Simulation summary

We ran Boltzmann equation in r2SCAN on Be6Al6C3Se5S4 (space group P2) and found that its relative coherence contribution to the lattice thermal conductivity at 300 K (BTE, r2SCAN) is 1.59 %, its average frequency-normalised phonon linewidth at 300 K (Boltzmann transport, r2SCAN) is 0.37 % and its average κ_L (r2SCAN, 300 K) is 24.3 W m-1 K-1.
We ran Boltzmann equation in r2SCAN+rVV10 on GeSbSe (space group C2/m) and found that its relative coherence contribution to the lattice thermal conductivity at 300 K (BTE, r2SCAN) is 1.40 %, its κ_ph anisotropy ratio (max/min, 300 K, r2SCAN-BTE) is 4.73, its smallest principal value of the lattice thermal conductivity tensor at 300 K from the Boltzmann transport equation with r²SCAN is 1.23 W m-1 K-1, its average frequency-normalised phonon linewidth at 300 K (Boltzmann transport, r2SCAN) is 1.38 % and its average lattice thermal conductivity at 300 K (r2SCAN+rVV10) is 3.18 W m-1 K-1.
We ran Boltzmann equation in r2SCAN on Mg3BN3 (space group P4/mmm) and found that its relative coherence contribution to the lattice thermal conductivity at 300 K (BTE, r2SCAN) is 3.35 %, its κ_ph anisotropy ratio (max/min, 300 K, r2SCAN-BTE) is 1.66, its smallest principal value of the lattice thermal conductivity tensor at 300 K from the Boltzmann transport equation with r²SCAN is 10.49 W m-1 K-1, its average frequency-normalised phonon linewidth at 300 K (Boltzmann transport, r2SCAN) is 2.07 % and its average lattice thermal conductivity at 300 K from the Boltzmann transport equation with r2SCAN is 15.10 W m-1 K-1.
When MgCd4S5 (space group I-4) is calculated with Boltzmann equation in r2SCAN+rVV10, the relative coherence contribution to the lattice thermal conductivity at 300 K (BTE, r2SCAN) is 1.43 %, the κ_ph anisotropy ratio (max/min, 300 K, r2SCAN-BTE) is 1.26, the lattice thermal conductivity along the least conductive direction at 300 K (dispersion-corrected r2SCAN) is 5.80 W m-1 K-1, the average frequency-normalised phonon linewidth at 300 K (Boltzmann transport, r2SCAN) is 1.20 % and the average lattice thermal conductivity at 300 K from the Boltzmann transport equation with r2SCAN is 6.81 W m-1 K-1.
We ran Boltzmann equation in r2SCAN on IrBO3 (space group P6322) and found that its relative coherence contribution to the lattice thermal conductivity at 300 K (BTE, r2SCAN) is 0.21 %, its κ_ph anisotropy ratio (max/min, 300 K, r2SCAN-BTE) is 1.14, its lattice thermal conductivity along the least conductive direction at 300 K (r2SCAN) is 47.9 W m-1 K-1, its average frequency-normalised phonon linewidth at 300 K (Boltzmann transport, r2SCAN) is 0.51 % and its average lattice thermal conductivity at 300 K from the Boltzmann transport equation with r2SCAN is 50.05 W m-1 K-1.
We ran Boltzmann equation in r2SCAN on ordered Ga0.25Al0.75As (space group P-4m2) and found that its relative coherence contribution to the lattice thermal conductivity at 300 K (BTE, r2SCAN) is 0.13 %, its κ_ph anisotropy ratio (max/min, 300 K, r2SCAN-BTE) is 1.32, its smallest principal value of the lattice thermal conductivity tensor at 300 K from the Boltzmann transport equation with r²SCAN is 39.10 W m-1 K-1, its average frequency-normalised phonon linewidth at 300 K (Boltzmann transport, r2SCAN) is 0.30 % and its average κ_L (r2SCAN, 300 K) is 47.5 W m-1 K-1.
We ran Boltzmann equation in r2SCAN on HgZn2Sb3 (space group P21/c) and found that its relative coherence contribution to the lattice thermal conductivity at 300 K (BTE, r2SCAN) is 20.26 % and its average frequency-normalised phonon linewidth at 300 K (Boltzmann transport, r2SCAN) is 5.10 %.
When Pt2TiO6 (space group P42/mnm) is calculated with Boltzmann equation in r2SCAN, the relative coherence contribution to the lattice thermal conductivity at 300 K (BTE, r2SCAN) is 1.39 %, the lattice thermal conductivity anisotropy κ_max/κ_min at 300 K (r2SCAN) is 1.3, the lattice thermal conductivity along the least conductive direction at 300 K (r2SCAN) is 24.93 W m-1 K-1, the r2SCAN average phonon linewidth-to-frequency ratio at 300 K is 0.8 % and the average lattice thermal conductivity at 300 K from the Boltzmann transport equation with r2SCAN is 27.52 W m-1 K-1.
We ran Boltzmann equation in r2SCAN on ordered Ge0.75Si0.25O2 (space group P32) and found that its relative coherence contribution to the lattice thermal conductivity at 300 K (BTE, r2SCAN) is 10.20 %, its κ_ph anisotropy ratio (max/min, 300 K, r2SCAN-BTE) is 2.27, its lattice thermal conductivity along the least conductive direction at 300 K (r2SCAN) is 3.40 W m-1 K-1, its average frequency-normalised phonon linewidth at 300 K (Boltzmann transport, r2SCAN) is 1.60 % and its average lattice thermal conductivity at 300 K from the Boltzmann transport equation with r2SCAN is 4.80 W m-1 K-1.
We ran Boltzmann equation in r2SCAN on Pt6AsS11 (space group P2/m) and found that its relative coherence contribution to the lattice thermal conductivity at 300 K (BTE, r2SCAN) is 0.80 % and its r2SCAN average phonon linewidth-to-frequency ratio at 300 K is 0.3 %.
We ran Boltzmann equation in r2SCAN on Ba2Y2O5 (space group C2/m) and found that its relative coherence contribution to the lattice thermal conductivity at 300 K (BTE, r2SCAN) is 7.06 %, its κ_ph anisotropy ratio (max/min, 300 K, r2SCAN-BTE) is 1.49, its smallest principal value of the lattice thermal conductivity tensor at 300 K from the Boltzmann transport equation with r²SCAN is 3.59 W m-1 K-1, its average frequency-normalised phonon linewidth at 300 K (Boltzmann transport, r2SCAN) is 3.04 % and its average κ_L (r2SCAN, 300 K) is 4.7 W m-1 K-1.
When Ba2CeS4 (space group Pbam) is calculated with Boltzmann equation in r2SCAN+rVV10, the relative coherence contribution to the lattice thermal conductivity at 300 K (BTE, r2SCAN) is 3.16 %, the κ_ph anisotropy ratio (max/min, 300 K, r2SCAN-BTE) is 1.68, the smallest principal value of the lattice thermal conductivity tensor at 300 K from the Boltzmann transport equation with r²SCAN is 3.04 W m-1 K-1, the average frequency-normalised phonon linewidth at 300 K (Boltzmann transport, r2SCAN) is 1.46 % and the average lattice thermal conductivity at 300 K from the Boltzmann transport equation with r2SCAN is 3.77 W m-1 K-1.
When Si is calculated with Boltzmann equation in r2SCAN, the relative coherence contribution to the lattice thermal conductivity at 300 K (BTE, r2SCAN) is 0.52 %, the κ_ph anisotropy ratio (max/min, 300 K, r2SCAN-BTE) is 1.00, the smallest principal value of the lattice thermal conductivity tensor at 300 K from the Boltzmann transport equation with r²SCAN is 159.71 W m-1 K-1, the average frequency-normalised phonon linewidth at 300 K (Boltzmann transport, r2SCAN) is 0.28 % and the average κ_L (r2SCAN, 300 K) is 159.71 W m-1 K-1. In the lab, Si (Fd-3m) shows a thermal conductivity of 149 W/(m K) (cubic, single crystal).
When Pb2UO2(PO4)2 (space group P-1) is calculated with Boltzmann equation in r2SCAN, the relative coherence contribution to the lattice thermal conductivity at 300 K (BTE, r2SCAN) is 26.75 %, the κ_ph anisotropy ratio (max/min, 300 K, r2SCAN-BTE) is 1.48, the smallest principal value of the lattice thermal conductivity tensor at 300 K from the Boltzmann transport equation with r²SCAN is 0.87 W m-1 K-1, the average frequency-normalised phonon linewidth at 300 K (Boltzmann transport, r2SCAN) is 3.57 % and the average lattice thermal conductivity at 300 K from the Boltzmann transport equation with r2SCAN is 1.05 W m-1 K-1.
When MgSn(PO4)2 (space group C2/m) is calculated with Boltzmann equation in r2SCAN, the relative coherence contribution to the lattice thermal conductivity at 300 K (BTE, r2SCAN) is 3.16 %, the κ_ph anisotropy ratio (max/min, 300 K, r2SCAN-BTE) is 2.34, the smallest principal value of the lattice thermal conductivity tensor at 300 K from the Boltzmann transport equation with r²SCAN is 4.53 W m-1 K-1, the average frequency-normalised phonon linewidth at 300 K (Boltzmann transport, r2SCAN) is 1.60 %, the average lattice thermal conductivity at 300 K from the Boltzmann transport equation with r2SCAN is 8.10 W m-1 K-1 and the direction-averaged κ_L (r2SCAN, 300 K, 20 nm grains) is 3.5 W m-1 K-1.
We ran Boltzmann equation in r2SCAN+rVV10 on GeSiSe3 (space group C2/m) and found that its relative coherence contribution to the lattice thermal conductivity at 300 K (BTE, r2SCAN) is 2.00 %, its κ_ph anisotropy ratio (max/min, 300 K, r2SCAN-BTE) is 12.67, its smallest principal value of the lattice thermal conductivity tensor at 300 K from the Boltzmann transport equation with r²SCAN is 0.79 W m-1 K-1, its average frequency-normalised phonon linewidth at 300 K (Boltzmann transport, r2SCAN) is 1.10 % and its average lattice thermal conductivity at 300 K from the Boltzmann transport equation with r2SCAN is 4.73 W m-1 K-1.
We ran Boltzmann equation in r2SCAN on Cu2MgIn2S5 (space group Cm) and found that its relative coherence contribution to the lattice thermal conductivity at 300 K (BTE, r2SCAN) is 2.64 %, its κ_ph anisotropy ratio (max/min, 300 K, r2SCAN-BTE) is 1.22, its smallest principal value of the lattice thermal conductivity tensor at 300 K from the Boltzmann transport equation with r²SCAN is 5.11 W m-1 K-1, its average frequency-normalised phonon linewidth at 300 K (Boltzmann transport, r2SCAN) is 2.91 % and its average lattice thermal conductivity at 300 K from the Boltzmann transport equation with r2SCAN is 5.53 W m-1 K-1.
When Cd2AsI (space group Pbam) is calculated with Boltzmann equation in r2SCAN+rVV10, the relative coherence contribution to the lattice thermal conductivity at 300 K (BTE, r2SCAN) is 15.74 %, the κ_ph anisotropy ratio (max/min, 300 K, r2SCAN-BTE) is 2.18, the smallest principal value of the lattice thermal conductivity tensor at 300 K from the Boltzmann transport equation with r²SCAN is 0.45 W m-1 K-1, the average frequency-normalised phonon linewidth at 300 K (Boltzmann transport, r2SCAN) is 5.38 % and the average lattice thermal conductivity at 300 K (r2SCAN+rVV10) is 0.73 W m-1 K-1.
When Ga2MoO6 (space group P42/mnm) is calculated with Boltzmann equation in r2SCAN, the relative coherence contribution to the lattice thermal conductivity at 300 K (BTE, r2SCAN) is 20.83 %, the κ_ph anisotropy ratio (max/min, 300 K, r2SCAN-BTE) is 1.19, the smallest principal value of the lattice thermal conductivity tensor at 300 K from the Boltzmann transport equation with r²SCAN is 4.23 W m-1 K-1, the average frequency-normalised phonon linewidth at 300 K (Boltzmann transport, r2SCAN) is 5.96 % and the average lattice thermal conductivity at 300 K from the Boltzmann transport equation with r2SCAN is 4.76 W m-1 K-1.
When Ca3As2O6 (space group R-3) is calculated with Boltzmann equation in r2SCAN, the relative coherence contribution to the lattice thermal conductivity at 300 K (BTE, r2SCAN) is 9.43 %, the κ_ph anisotropy ratio (max/min, 300 K, r2SCAN-BTE) is 1.20, the smallest principal value of the lattice thermal conductivity tensor at 300 K from the Boltzmann transport equation with r²SCAN is 3.74 W m-1 K-1, the r2SCAN average phonon linewidth-to-frequency ratio at 300 K is 2.5 % and the average lattice thermal conductivity at 300 K from the Boltzmann transport equation with r2SCAN is 4.25 W m-1 K-1.
We ran Boltzmann equation in r2SCAN on La3GaO6 (space group Cmc21) and found that its relative coherence contribution to the lattice thermal conductivity at 300 K (BTE, r2SCAN) is 11.48 %, its κ_ph anisotropy ratio (max/min, 300 K, r2SCAN-BTE) is 1.65, its smallest principal value of the lattice thermal conductivity tensor at 300 K from the Boltzmann transport equation with r²SCAN is 2.54 W m-1 K-1, its average frequency-normalised phonon linewidth at 300 K (Boltzmann transport, r2SCAN) is 2.58 % and its average κ_L (r2SCAN, 300 K) is 3.23 W m-1 K-1.
When CuBe3AlO5 (space group P63mc) is calculated with Boltzmann equation in r2SCAN, the relative coherence contribution to the lattice thermal conductivity at 300 K (BTE, r2SCAN) is 0.24 %, the κ_ph anisotropy ratio (max/min, 300 K, r2SCAN-BTE) is 2.22, the smallest principal value of the lattice thermal conductivity tensor at 300 K from the Boltzmann transport equation with r²SCAN is 49.29 W m-1 K-1, the average frequency-normalised phonon linewidth at 300 K (Boltzmann transport, r2SCAN) is 0.41 % and the average lattice thermal conductivity at 300 K from the Boltzmann transport equation with r2SCAN is 89.45 W m-1 K-1.
We ran Boltzmann equation in r2SCAN on Y4Mg3In14Sn3N24 (space group Cm) and found that its relative coherence contribution to the lattice thermal conductivity at 300 K (BTE, r2SCAN) is 2.00 %, its average frequency-normalised phonon linewidth at 300 K (Boltzmann transport, r2SCAN) is 0.50 % and its direction-averaged κ_L (r2SCAN, 300 K, 50 nm grains) is 5.5 W m-1 K-1.
We ran Boltzmann equation in r2SCAN+rVV10 on Pt2IrTeSe5 (space group Cm) and found that its relative coherence contribution to the lattice thermal conductivity at 300 K (BTE, r2SCAN) is 0.66 % and its r2SCAN average phonon linewidth-to-frequency ratio at 300 K is 0.3 %.
We ran Boltzmann equation in r2SCAN+rVV10 on MgCdTeSe (space group R3m) and found that its relative coherence contribution to the lattice thermal conductivity at 300 K (BTE, r2SCAN) is 0.84 %, its κ_ph anisotropy ratio (max/min, 300 K, r2SCAN-BTE) is 1.25, its smallest principal value of the lattice thermal conductivity tensor at 300 K from the Boltzmann transport equation with r²SCAN is 5.61 W m-1 K-1, its mean phonon Γ/ω (r2SCAN+vdW, 300 K) is 1.5 % and its average lattice thermal conductivity at 300 K from the Boltzmann transport equation with r2SCAN is 6.55 W m-1 K-1.
When Tb2OBr3 (space group C2/m) is calculated with Boltzmann equation in r2SCAN+rVV10, the relative coherence contribution to the lattice thermal conductivity at 300 K (BTE, r2SCAN) is 4.64 %, the κ_ph anisotropy ratio (max/min, 300 K, r2SCAN-BTE) is 5.43, the smallest principal value of the lattice thermal conductivity tensor at 300 K from the Boltzmann transport equation with r²SCAN is 0.85 W m-1 K-1, the average frequency-normalised phonon linewidth at 300 K (Boltzmann transport, r2SCAN) is 1.49 % and the average lattice thermal conductivity at 300 K (r2SCAN+rVV10) is 2.7 W m-1 K-1.
We ran Boltzmann equation in r2SCAN on Ag2ZnSnS4 (space group I-42m) and found that its relative coherence contribution to the lattice thermal conductivity at 300 K (BTE, r2SCAN) is 9.48 %, its κ_ph anisotropy ratio (max/min, 300 K, r2SCAN-BTE) is 1.87, its smallest principal value of the lattice thermal conductivity tensor at 300 K from the Boltzmann transport equation with r²SCAN is 0.84 W m-1 K-1, its average frequency-normalised phonon linewidth at 300 K (Boltzmann transport, r2SCAN) is 4.04 % and its average lattice thermal conductivity at 300 K from the Boltzmann transport equation with r2SCAN is 1.33 W m-1 K-1.
We ran Boltzmann equation in r2SCAN on Y2W3O12 (space group Pba2) and found that its relative coherence contribution to the lattice thermal conductivity at 300 K (BTE, r2SCAN) is 53.96 %, its κ_ph anisotropy ratio (max/min, 300 K, r2SCAN-BTE) is 1.21, its smallest principal value of the lattice thermal conductivity tensor at 300 K from the Boltzmann transport equation with r²SCAN is 0.87 W m-1 K-1, its r2SCAN average phonon linewidth-to-frequency ratio at 300 K is 5.4 % and its average lattice thermal conductivity at 300 K from the Boltzmann transport equation with r2SCAN is 0.97 W m-1 K-1.
When K4Zn7Sn6Sb10 (space group R3m) is calculated with Boltzmann equation in r2SCAN, the relative coherence contribution to the lattice thermal conductivity at 300 K (BTE, r2SCAN) is 19.00 %, the κ_ph anisotropy ratio (max/min, 300 K, r2SCAN-BTE) is 1.00, the smallest principal value of the lattice thermal conductivity tensor at 300 K from the Boltzmann transport equation with r²SCAN is 0.93 W m-1 K-1, the average frequency-normalised phonon linewidth at 300 K (Boltzmann transport, r2SCAN) is 3.30 % and the average κ_L (r2SCAN, 300 K) is 0.93 W m-1 K-1.
When CrWO4 (space group P-421m) is calculated with Boltzmann equation in r2SCAN, the relative coherence contribution to the lattice thermal conductivity at 300 K (BTE, r2SCAN) is 2.18 % and the average frequency-normalised phonon linewidth at 300 K (Boltzmann transport, r2SCAN) is 0.98 %.
We ran Boltzmann equation in r2SCAN on stannite Cu2CdGeSe4 and found that its relative coherence contribution to the lattice thermal conductivity at 300 K (BTE, r2SCAN) is 2.88 %, its κ_ph anisotropy ratio (max/min, 300 K, r2SCAN-BTE) is 1.12, its smallest principal value of the lattice thermal conductivity tensor at 300 K from the Boltzmann transport equation with r²SCAN is 3.85 W m-1 K-1, its r2SCAN average phonon linewidth-to-frequency ratio at 300 K is 3.8 % and its average lattice thermal conductivity at 300 K from the Boltzmann transport equation with r2SCAN is 4.15 W m-1 K-1.
We ran Boltzmann equation in r2SCAN+rVV10 on 4H-SnS2 and found that its relative coherence contribution to the lattice thermal conductivity at 300 K (BTE, r2SCAN) is 0.87 %, its κ_ph anisotropy ratio (max/min, 300 K, r2SCAN-BTE) is 8.61, its smallest principal value of the lattice thermal conductivity tensor at 300 K from the Boltzmann transport equation with r²SCAN is 1.85 W m-1 K-1, its average frequency-normalised phonon linewidth at 300 K (Boltzmann transport, r2SCAN) is 1.85 %, its average lattice thermal conductivity at 300 K from the Boltzmann transport equation with r2SCAN is 11.22 W m-1 K-1 and its average κ_lat (r2SCAN+vdW, 300 K, grain size 20 nm) is 3.5 W m-1 K-1. When SnS2 (P-3m1) is measured, the thermal conductivity is 3.45 W/(m K) (nanostructure, 16 nm, in the basal plane, 295 K, microfabricated thermoelectric measurement platform).